Computed values

* ytterbium iron oxide YbFe2O4 (R-3m): vdW-DF-cx lattice parameter a 3.455 Å, c 24.756 Å [observed: a = 3.44, c = 25.2 Å (298 K, powder x-ray diffraction)]
* ytterbium silver germanide YbAgGe (P-62m): BEEF-vdW lattice parameter a 7.257 Å, c 4.295 Å [observed: a = 7.05, c = 4.14 Å (ZrNiAl type, 298 K)]
* γ′-Ni3Al (Pm-3m): r2SCAN+D4 lattice parameter a 3.515 Å [observed: a = 3.57 Å (γ')]
* AlCl3 (C2/m): DFT-PBE lattice parameter a 6.027 Å, cell length b 10.437 Å, c 7.055 Å, lattice parameter β 105.71 deg [observed: a = 5.914, b = 10.234, c = 6.148 Å (diffraction structure refinement, on the paper's own axes)]
* Mn3Sm2Sb4S12 (C2/m): HSE06+D3 (remark: D3 may have made this false) lattice parameter a 19.552 Å, cell length b 3.805 Å, c 14.607 Å, lattice parameter β 126.86 deg
* orthorhombic platinum silicide (Pnma): DFT-PBEsol lattice parameter a 5.588 Å, cell length b 3.603 Å [observed: a = 5.577, b = 3.587, c = 5.916 Å (diffraction, on the paper's own axes)]
* silver orthoperiodate (R-3c): DFT-PBEsol lattice parameter a 5.836 Å, c 32.582 Å [observed: a = 5.937, c = 32.147 Å (diffraction)]
* RuIn3 intermetallic (P42/mnm): r2SCAN0 lattice parameter a 6.973 Å, c 7.236 Å [observed: a = 6.995, c = 7.236 Å (powder X-ray diffraction)]
* chalcopyrite zinc tin arsenide (I-42d): PBE0 lattice parameter a 5.878 Å, c 11.771 Å [observed: a = 5.851, c = 11.704 Å (chalcopyrite, 298 K)]
* hexagonal yttrium disilicide: r2SCAN+rVV10 lattice parameter a 4.059 Å, c 3.984 Å [observed: a = 3.85, c = 4.14 Å (AlB2 type)]
* barium manganese phosphide BaMn2P2 (I4/mmm): r2SCAN+rVV10 lattice parameter a 4.015 Å, c 12.978 Å [observed: a = 4.038, c = 13.065 Å (ThCr2Si2-type tetragonal, 300 K, powder XRD)]
* NaMnF3 (Pnma): optB86b-vdW lattice parameter a 5.772 Å, cell length b 7.987 Å, c 5.513 Å [observed: a = 5.747, b = 8.004, c = 5.548 Å (diffraction, on the paper's own axes)]